Simulation summary

Task: estimate the r²SCAN+rVV10 result for GaTi₃(1 0 0) surface [Pmmn, #59] (thickness t = 6.9 Å).
Answer: DOS within ~0.2 eV of EF 1.251 states/eV per atom

Task: estimate the r2SCAN meta-GGA result for a neutral Mo-on-Hf antisite in MoHfBa₂O₆ [Fm3̄m, #225] (cell size N_atoms = 40) (remark: doubtful).
Answer: average outward relaxation of the first-neighbor shell around the defect -0.049 Å and maximum atomic displacement in the host lattice 0.049 Å

Q: What does SevenNet-l3i5 (machine-learned potential) give for BiScSe₃ [P2₁/m, #11]?
A: The cell volume per atom is 29 Å3/atom.

Task: estimate the HSE06 hybrid DFT result for Ti on the vanadium site in NbTa₄VC₆ [P3m1, #156] (sublattice concentration 1/4).
Answer: substitutional energy -1.4 eV

Q: What does MS1 give for InLaCa₂Se₃S [Pm, #6]?
A: The formation energy from the elements is -1.7 eV per atom.

Q: What does HSE12s give for MoWS₄ [Cm, #8]?
A: The calculated minimum vertical band gap is 2.020 eV.
Experiment gives MoWS4 (alloy, P63/mmc) a smallest direct gap of 1.85 eV (photoluminescence).

Q: What does HSE06 hybrid DFT give for CuAg₄(0 0 1) surface [Cmcm, #63] (thickness t = 8.0 Å)?
A: The work function is 3.9 eV.

Q: What does GGA-PBEsol give for Rh₂SrO₆ [P3̄1m, #162]?
A: The magnetic moment per atom is 0.0 Bohr magnetons per atom.

Q: What does rVV10 give for the neutral W vacancy in WFeO₄Cl [P4/nmm, #129] (supercell size: 28 atoms, reference: pure elements) (remark: not the ground state)?
A: The E_form is 11.2 eV.

Q: What does HSE06 hybrid DFT give for RhCrV₂Ta₂ [Pm, #6]?
A: The calculated Eg is 0.0 eV.

Task: estimate the HSE06 hybrid DFT result for WLi₂O₄-IV(1 0 0) surface [C2/c, #15] (thickness t = 9.8 Å).
Answer: ionization potential (IP) 6.8 eV

Q: What does r²SCAN+D3(BJ)-ATM give for SnCs₂Cl₂At₂(1 0 0) surface [I4/mmm, #139] (thickness t = 13.9 Å)?
A: The calculated Eg is 2.0 eV.

Q: What does HSE06 hybrid DFT give for Ir on the Ga site in MAX-phase GaV₂C (sublattice concentration 1/8)?
A: The DOS within ~0.4 eV of EF is 0.373 states/eV per atom.

Q: What does PET-OMat-S (machine-learned potential) give for Pb₃SnMo₁₂ [Fm3̄, #202]?
A: The polycrystalline shear modulus in the Voigt-Reuss-Hill approximation is 87.55 GPa, the Young's modulus (Voigt–Reuss–Hill average) is 228.2 GPa, the highest Γ-point phonon frequency of the simulation cell is 237.9 1/cm, the excess enthalpy over a mechanical mixture of Pm3̄n Mo₃Sn and Pm3̄n Mo₃Pb is 0.625 meV atom⁻¹, the polycrystalline Poisson's ratio ν (Hill average) is 0.303 and the vL (polycrystal) is 5.201 km s⁻¹.

Task: estimate the PET-MAD-S 1.6 (machine-learned potential) result for the neutral Y vacancy (14-fold site) in GaY₃N [Cmcm, #63] (supercell size: 30 atoms, reference: pure elements).
Answer: E_form 2.3 eV

Q: What does GGA-PBEsol give for the (11-20) surface of BaCoF6 [R-3m] (7.3 Å film)?
A: The magnetic moment per atom is 0.1 Bohr magnetons per atom.

Task: estimate the HSE06 hybrid DFT result for CdKFBrCl [Pm, #6].
Answer: cell volume per atom 28 Å3/atom

Task: estimate the r2SCAN meta-GGA result for I on the Te site in Y₂TeSe [P4mm, #99] (sublattice concentration 1/8).
Answer: lattice constant a 4.122 Å, c lattice constant 6.348 Å, mean distance between the dopant and its 6 nearest neighbours 3.127 Å and ΔV_atom/V_atom 0.403 %

Q: What does GGA-PBEsol give for the neutral Nb vacancy (next to 12 Nb and 2 Ru) in RuNb₄ [P1̄, #2] (cell size N_atoms = 35)?
A: The DOS within ~0.4 eV of EF is 0.863 states/eV per atom.

Q: What does MACE-MPA-0 (machine-learned potential) give for Al5P3AsSb [R3m]?
A: The bulk modulus B0 is 82 GPa.

Q: What does GGA-PBEsol give for Ni7Ge2Si [I4/mmm]?
A: The second-order elastic constant C33 is 229.1 GPa, the second-order elastic constant C44 is 94.57 GPa, the polycrystalline Poisson's ratio ν (Hill average) is 0.344, the vL (polycrystal) is 5.853 km s⁻¹, the polycrystalline shear wave velocity is 2.855 km s⁻¹ and the ΘD (elastic) is 417.6 K.

Q: What does r2SCAN meta-GGA give for GaMnGe [P4/nmm, #129]?
A: The DOS within ~0.4 eV of EF is 0.390 states/eV per atom, the spin polarization ratio near the Fermi energy is 27.06 % and the maximum spin magnetic moment on a single atom is 2.475 μB.
Experimentally, it has an ordered moment of 1.66 μB (Cu2Sb type, for Mn, M(I) site).

Task: estimate the GGA-PBEsol result for a neutral In vacancy (next to 1 Ga, 4 In and 7 Mg) in Mg4In5Ga [P-1] (30-atom cell).
Answer: DOS within ~0.4 eV of EF 0.396 states/eV per atom

Q: What does HSEsol give for CoPdAg₂F₆(1 1 0) surface [P1̄, #2] (thickness t = 12.8 Å)?
A: The E_vac − E_CBM is 5.7 eV.